DFT results

1. NbPt$_{2}$ in Immm, silver-on-niobium substitution (Ag$_\text{Nb}$), 1 in 9: r2SCAN+SOC D(E) averaged from about 0.4 eV below to about 0.4 eV above E$_{F}$ 0.591 states/eV per atom
2. Heusler NbCo$_{2}$Al in Fm$\bar{3}$m: r2SCAN D(E) averaged from about 0.4 eV below to about 0.4 eV above E$_{F}$ 0.244 states/eV per atom, spin polarisation in the vicinity of the Fermi level 91.24 %, largest single-site spin moment (m$_{max}$) 1.179 Bohr magnetons; vs observed: ordered moment 0.67 μB (for Co)
3. Pb$_{8}$Se$_{3}$Te$_{5}$ in P2/m: PBEsol median optical transition energy E$_{med}$ 2.015 eV
4. Hf2GaC in P63/mmc: N12 D(E) averaged from about 0.4 eV below to about 0.4 eV above E$_{F}$ 0.318 states/eV per atom
5. CoNi$_{3}$Cu$_{4}$ in P$\bar{4}$m2, platinum-on-cobalt substitution (Pt$_\text{Co}$), 1 in 4: r2SCAN ΔE$_{sub}$ -0.54 eV
6. TiHfCN in Pmm2, tin-on-titanium substitution (Sn$_\text{Ti}$) (next to 2 C and 4 N), 1 in 8: r2SCAN ΔE$_{sub}$ 5.90 eV
7. ZrVO$_{4}$ in P2/c, neutral zirconium vacancy (Vac$_\text{Zr}$), 24-atom cell, from the pure elements: SOGGA11 (remark: doubtful: it includes the strain energy of another functional's geometry) formation energy 5.71 eV
8. Ti4Cu3O12 in Im-3, W substituting for Ti, 1 in 8: LDA D(E) averaged from about 0.4 eV below to about 0.4 eV above E$_{F}$ 0.346 states/eV per atom
9. La2PTe in R-3m, neutral H interstitial, 28-atom cell: r2SCAN D(E) averaged from about 0.4 eV below to about 0.4 eV above E$_{F}$ 0.371 states/eV per atom
10. Al4Hf2ZrC6 in R3m, Sn substituting for Al (site 3 of 4), 1 in 16: vdW-DF-cx D(E) averaged from about 0.4 eV below to about 0.4 eV above E$_{F}$ 0.131 states/eV per atom
11. Y$_{3}$ScO$_{6}$ in R$\bar{3}$: r2SCAN median optical transition energy E$_{med}$ 9.242 eV
12. (11$\bar{2}$0)-oriented HfTaNb surface in P3m1, 9.4 Å film: r2SCAN E$_{surf}$ 2.16 J/m^2